Computed values

[r²SCAN] alpha-Pt2Si (remark: doubtful: it includes the strain energy of another functional's geometry): formation energy per atom = -0.74 eV/atom; vs experiment: formation enthalpy = -190 kJ/mol (298.15 K, calorimetry)
[PBEsol] (11-20) wurtzite GaN surface (P6_3mc, no. 186), d_slab = 8.0 Å: valence band maximum below the vacuum level = 5.89 eV; vs experiment: GaN (P63mc): ionisation energy = 7.5 eV (p-type; sum of electron affinity and band gap)
[MACE-MPA-0 (machine-learned potential)] (100) tetragonal ordered In0.8Ga0.2P0.2As0.8 surface (I-4m2, no. 119), d_slab = 8.4 Å: γ_surf = 0.48 J/m2
[PBEsol] tetragonal ordered HfSn0.25Ge0.25Si0.5O4 (P-4m2, no. 115): unit-cell parameter a = 6.643 Å, lattice parameter c = 6.240 Å
[PBEsol] (110) tetragonal Rb4HCl3 surface (P4/mmm, no. 123), d_slab = 12.9 Å: γ_surf = 0.10 J/m2
[r²SCAN] triclinic Na2H6SeSO10 (P1, no. 1), Pb dopant on a Na site (site 1 of 2), site fraction 1/4: unit-cell parameter a = 5.778 Å, lattice parameter b = 5.469 Å, lattice parameter c = 8.006 Å, ⟨d_NN⟩ (dopant site, 6-fold coordination) = 2.600 Å, ΔV_atom/V_atom = 1.989 %
[PBEsol] (110) beta-LiAl surface (Fd-3m, no. 227), d_slab = 8.9 Å: γ_surf = 0.83 J/m2
[HSE06] tetragonal Mg2ZnO3 (I4/mmm, no. 139), with +0.75% equibiaxial strain applied parallel to (001): calculated largest spacing between adjacent energy levels near the Fermi level = 4.248 eV, calculated energy gap between occupied and unoccupied states = 4.248 eV
[PBEsol] (0001) rhombohedral GaAs surface (R-3m, no. 166), d_slab = 13.3 Å: work function φ = 4.08 eV; vs experiment: GaAs (F-43m): work function = 4.67 eV
[PBE+D3(BJ)] PbHgTe2 (R3m): calculated band gap = 0.21 eV
[SCAN] 3R-MoSSe (R3m), sheet, 2 layers (remark: doubtful): E_vac − E_CBM = 5.04 eV
[PBE] BaPd2PAs (P4mm) (remark: doubtful: it includes the strain energy of another functional's geometry): formation energy per atom = -0.76 eV/atom
[revPBE] InTe, (110) film, ≈13-Å-thick layer: average DOS within approximately ±0.2 eV of the Fermi level = 0.476 states/eV per atom
[PBEsol] tetragonal Fe2Co3Ga (P4/mmm, no. 123): net spin moment = 1.60 μB/atom
[r²SCAN+D4] ordered In0.75Ga0.25Se0.375S0.625, sheet (remark: doubtful: it includes the strain energy of another functional's geometry): enthalpy of mixing from the two-dimensional end members In3GaSe4 and In3GaS4 of the same structure type = -2.506 meV atom⁻¹
[LDA (VWN)] AlGaP2 (P-4m2) (remark: doubtful: it includes the strain energy of another functional's geometry): mixing energy relative to GaP and AlP in the F-43m structure = 4.368 meV atom⁻¹